Calculated properties

With DFT-r2SCAN, we obtain for rhombohedral AsInTeZn (space group R3m) a clamped-ion permittivity ε∞ computed with the r2SCAN functional of 10.18.
Calculations on monoclinic LuN3W (space group C2/c) with G0W0 with spin-orbit coupling yield a calculated electronic band gap of 3.19 eV.
With DFT-r2SCAN, we obtain for a (111)-oriented cubic Nb3Sb2Te5 surface (space group Pm-3m) a specific surface energy of 0.78 J m-2.
Calculations on monoclinic ordered KTe0.5S1.5 (space group P2_1/c) with a learned potential, harmonic, on a structure that the potential relaxed and DFT didn't yield a lowest zone-center optical phonon frequency (MLIP, imaginary shown as negative) of 32 cm⁻¹, a MLIP highest zone-center phonon frequency without the non-analytical correction of 380 cm⁻¹, a lowest phonon frequency at cell-doubling wavevectors from a machine-learning potential (negative if imaginary) of 20 cm⁻¹, an imaginary soft-mode frequency from an ML potential (most negative value, 0 if none) of 0 cm⁻¹, a maximum phonon frequency (machine-learning potential) of 386 cm⁻¹ and a first moment of the normalised phonon DOS from a machine-learned potential of 163 cm⁻¹. In the lab, it shows a highest zone-centre phonon of 371 cm⁻¹ (far-infrared spectroscopy).
With DFT-r2SCAN, we obtain for orthorhombic Ag2AlSr2 (space group Fdd2) a V/N of 27.4 Å³/atom.
Calculations on interstitial Li in MgAl6O10 (space group Cm) with DFT-r2SCAN (remark: may include the filling of a band) yield a binding energy for single-Li insertion of 0.26 eV and an insertion voltage for a single Li atom of 0.26 V.
With r²SCAN with spin-orbit coupling, we obtain for monoclinic Hg3S2Te (space group C2) a conduction-band-edge spin splitting calculated with r²SCAN of 67 meV, a coefficient of the k-linear term in the conduction-band-edge spin splitting calculated with r2SCAN of 0.63 eV Å, a Rashba contribution to the spin texture at the conduction band edge (r2SCAN) of 82 %, a r²SCAN single-axis weight of the spin polarisation at the bottom of the conduction band of 77 %, a r²SCAN-calculated overall uniaxial share of spin polarisation at the conduction band edge of 76 % and a valence-band-edge valley splitting calculated with r²SCAN of 0.000 meV.
Calculations on rhombohedral C4NbZr3 (space group R-3m) with DFT-r2SCAN yield a G-modulus of 187 GPa and a modulus of elasticity of 450 GPa.